First-principles data

compound  space group  system  functional  remark  result  experiment
WMo<sub>2</sub>N<sub>3</sub>(11-20) slab  P-6m2  4.3 Å film  PET-MAD-S 1.6 (machine-learned potential)  -  specific surface energy 2.4 J/m^2  -
In<sub>3</sub>GaAl<sub>2</sub>As<sub>2</sub>Sb<sub>4</sub>  C2  -  MACE-MPA-0 (machine-learned potential)  -  G<sub>VRH</sub> 15.76 GPa; modulus of elasticity (Hill average) 42.80 GPa; highest Gamma-point phonon wavenumber of the calculated cell 232.4 cm-1; Voigt-Reuss-Hill Poisson ratio ν<sub>VRH</sub> 0.358; longitudinal sound speed in the polycrystalline material 3.379 km s⁻¹; v<sub>t</sub> (polycrystal) 1.590 km s⁻¹  -
WMoS3Se  Cm  sheet, 2 layers  r2SCAN+D3(BJ)  -  mean nearest-neighbor separation 2.421 Å; thickness between the outermost atoms 9.591 Å; average spacing between neighboring layers 6.325 Å  -
hexagonal rhenium diboride(10-10) slab  -  10.1 Å film  PBE  -  electron work function 4.8 eV  -
bismuth telluroiodide (BiTeI)  P6<sub>3</sub>mc  freestanding sheet, 4 layers  PBE+D3(BJ)  -  conduction-band effective mass 0.52 mₑ  -
Mn3Co3Si2  R-3m  Cu substituting for Co (next to 1 Co, 3 Mn and 4 Si), 16.7% Cu  PBE  -  electronic density of states near the Fermi level (within about 0.4 eV) 0.962 states/eV per atom; electron spin polarization in an energy window around E<sub>F</sub> -12.15 %; total spin moment per cell 20.74 μ_B; maximum local spin moment 2.823 μ_B  -
Pt<sub>2</sub>CdSn  P-6m2  -  LDA  -  atomic volume 19 Å³ per atom  -
Al<sub>2</sub>InP<sub>2</sub>As  Cm  -  r2SCAN+D3(BJ)  doubtful: it includes the strain energy of another functional's geometry  E<sub>f</sub> -0.6 eV per atom  -
chromium silicon telluride (CrSiTe<sub>3</sub>)  R-3  -  rev-vdW-DF2  -  net magnetic moment μ 0.6 μB/atom  saturation moment per atom 0.572 μB (single crystal, 2 K, SQUID magnetometry)
Cd<sub>3</sub>Se<sub>2</sub>Te  Cmc2<sub>1</sub>  neutral vacancy on the Te sublattice, 36-atom cell, from the pure elements  LDA  doubtful: it includes the strain energy of another functional's geometry  E<sub>f</sub> 3.3 eV  -
Y<sub>3</sub>Si<sub>2</sub>F  P-4m2  neutral vacancy on the F sublattice, 24-atom cell, from the pure elements  PBEsol  -  E<sub>f</sub> 4.7 eV  -
Zr<sub>3</sub>TiN<sub>2</sub>(010) slab  Amm2  7.7 Å film  LDA  -  electron work function 3.7 eV  -
InGa2N3  R3  -  HSE06@PBE  -  calculated maximum gap around the Fermi energy 1.768 eV; calculated E<sub>LUMO</sub> − E<sub>HOMO</sub> 1.768 eV  -
SnSiO<sub>4</sub>  Cmmm  -  PBE  -  G<sub>VRH</sub> 121.5 GPa; modulus of elasticity (Hill average) 308.2 GPa  -
LaLuO3  P3m1  (11-20) surface, 7.5 Å film  revPBE  -  electron affinity 0.5 eV  -
SnMgTiTe<sub>4</sub>  -  neutral Sn on the Mg site in a sheet, 28-atom cell  WC  doubtful  electron work function 4.9 eV  -
Ruddlesden-Popper Ba2PbO4  I4/mmm  (001) surface, 20.1 Å film  PBEsol  doubtful: it includes the strain energy of another functional's geometry  specific surface energy 0.6 J/m^2  -
BaCaRuO<sub>4</sub>  I4mm  -  HSE06  -  maximum local spin moment 1.133 μ_B  -
Bi<sub>2</sub>O<sub>2</sub>BrCl  Imma  -  r2SCAN+D3(BJ)  -  calculated direct band gap 3.021 eV  -
anatase hafnium oxide(001) slab  -  5.3 Å film  HSE06  -  calculated electronic band gap 5.1 eV  bulk HfO2 (monoclinic, P21/c): band gap 5.7 eV
galena (PbS)  Fm-3m  (001) surface, 5.9 Å film  PET-MAD-S 1.6 (machine-learned potential)  -  specific surface energy 0.1 J/m^2  -
WCoSi<sub>4</sub>  P4/mmm  neutral Co interstitial, 24-atom cell, from the pure elements  PBE  doubtful: it includes the strain energy of another functional's geometry  E<sub>f</sub> -0.4 eV  -
PdNiSi(10-10) slab  P-62m  21.2 Å film  r²SCAN  -  calculated electronic band gap 0.0 eV  -
Mo3TlTe3  P63/m  (0001) surface, 11.4 Å film  MACE-MPA-0 (machine-learned potential)  -  specific surface energy 0.6 J/m^2  -